Calculated properties

According to HSE06@PBE, Ca2SrF6 in P-3m1 ((0001) biaxial strain, ε = -2.4%) has a calculated band gap Eg of 9.38 eV.

At the r2SCAN level, B2 YIn shows a calculated band gap Eg of 0.00 eV.

According to PBEsol, ZnCo3C in Pm-3m (spins alternating (111) planes) has a magnetic moment of 0.00 Bohr magnetons per atom.

According to PBEsol, a sheet of Sb (remark: doubtful) has a work function φ of 3.77 eV.

According to PBE, Al2CuAg in R3m has a product of resistivity and electron mean free path in the ab plane of 9.140 10⁻¹⁶ Ω m² and an out-of-plane (c-axis) ρλ product of 9.931 10⁻¹⁶ Ω m².

At the PET-OMat-S (machine-learned potential) level, AgMg in Pm-3m (same cell size and shape as YAg) shows a compression modulus of 11 GPa. In the lab, unstrained AgMg (beta', Pm-3m) shows a bulk modulus of 68.6 GPa (single crystal, 77 K, from single-crystal elastic constants).

At the PBEsol level, NiPdGe in P6_3/mmc shows a volume of 13.0 Å³ per atom.

According to r2SCAN, AlSrLi3Te4 in P-43m ((001) biaxial strain, ε = +2%) has a calculated band gap Eg of 1.79 eV.

At the PBEsol level, CoNiB2 in Amm2 shows a N(E) within ~0.2 eV of EF of 0.514 states/eV per atom and an avg. Fermi velocity vF of 3.297 10⁵ m/s.

At the PBE level, ordered MnIrSn0.5Si0.5 in Pmn2_1 (ε_biax = +2% in the (001) plane, all other strains zero) shows a calculated band gap Eg of 0.00 eV.

At the PBE level, Hg4PbS5 in Imm2 ((100) biaxial strain, ε = +2%) shows a maximum first-shell S–neighbour separation r_max of 2.944 Å and a strain component in the direction normal to (100) of -1.986 %.

According to r2SCAN, CrLi2RbO3 in Cmcm has a magnetic moment of 0.43 Bohr magnetons per atom.

At the PBEsol level, Mo2Ni in I4/mmm (remark: without LO-TO splitting) shows a highest phonon wavenumber at q = 0 (without LO–TO splitting) of 217 1/cm.

According to PBEsol, Lu2MnS4 in Fd-3m (+1.5% uniaxial strain along [110]) has a magnetic moment of 0.71 Bohr magnetons per atom.

According to r2SCAN, Na4SnO3 in Cc (-2.4% biaxial strain in the (100) plane, other dimensions held) has a ⟨dNN⟩ of 2.145 Å, a minimum distance from Sn to its nearest neighbors of 2.018 Å and a maximum first-shell Sn–neighbour separation r_max of 2.029 Å.

At the PET-MAD-S 1.6 (machine-learned potential) level, ordered YAlGe0.75Si0.25 in Amm2 ((001) biaxial strain, ε = +1%) shows a volume of 20.4 Å³ per atom.

According to RPBE+D3, In3BaNaP4 in P-43m (remark: doubtful: so small a gap may close between the k-points) has a calculated band gap Eg of 0.03 eV.

According to vdW-DF-cx, MoSSe in P-3m1 (remark: doubtful: it includes the strain energy of another functional's geometry) has a formation energy from the elements of -0.88 eV per atom.

According to PET-MAD-S 1.6 (machine-learned potential), ordered Sn0.5Ge0.25Si0.25O2 in C2/m has a compression modulus of 236 GPa.

According to PBEsol, AgLi5O2S in P4/mmm (ε_[100] = -0.75%, uniaxial) has a calculated smallest direct gap of 2.571 eV.

At the SevenNet-l3i5 (machine-learned potential) level, V2O5 in P2/m (at 5 GPa) shows a volume of 12.3 Å³ per atom. As measured, V2O5 (Pmmn) at ambient pressure has a volume of 12.80 Å³/atom (292 K, diffraction).

At the revPBE+D3(BJ) level, B3As2Sb in Imm2 shows an isotropic aggregate VS of 4.533 km/s and a ΘD (elastic) of 605.5 K.

At the PBE level, ordered Ta0.5Nb0.5N in Pmma shows a volume of 10.7 Å³ per atom.

According to BLYP, HfZrN2 in C2/m has a N(E) within ~0.2 eV of EF of 0.264 states/eV per atom.

At the GFN1-xTB (tight binding) level, ordered Hf0.25Ti0.75O2 in C2/m (+3.6% shear, axes [001] and [010]) (remark: doubtful) shows an effective mass of electrons of 1.30 m0.

According to r2SCAN+rVV10, PtTiSSe3 in P3m1 (remark: doubtful: it includes the strain energy of another functional's geometry) has a formation energy from the elements of -0.93 eV per atom.

At the rev-vdW-DF2 level, GeF2 in P2_12_12_1 shows a unit cell dimension a of 4.569 Å, a unit-cell edge length b of 5.193 Å, a c-axis lattice parameter of 7.958 Å, a ρ of 3.892 g/cm^3, a ⟨dNN⟩ of 1.908 Å and a minimum distance from F to its nearest neighbors of 1.901 Å. Experimentally, GeF2 (P212121) has a = 4.682, b = 5.158, c = 8.312 Å (diffraction, on the paper's own axes) and a density of 3.64 g/cm³ (orthorhombic, 298 K).

At the r2SCAN level, TlMgCa6 in R-3m ((0001) biaxial strain, ε = +1.5%) shows a volume of 35.4 Å³ per atom.

According to MACE-MPA-0 (machine-learned potential), GeTi3O8 in P3 has a volume of 21.9 Å³ per atom.

According to MACE-MPA-0 (machine-learned potential), CoRuSn4 in P4/mmm has an elastic stiffness c44 of 29.27 GPa, a polycrystalline Poisson's ratio ν (Hill average) of 0.357, a longitudinal sound velocity vl (polycrystalline) of 3.958 km/s, an isotropic aggregate VS of 1.869 km/s and a ΘD (elastic) of 228.8 K.

According to PBE+D3, LiAsBr4 in C2/m has an effective mass of electrons of 0.54 m0.

At the PBEsol level, ordered AlP0.2As0.8 in Cm shows a volume of 22.4 Å³ per atom.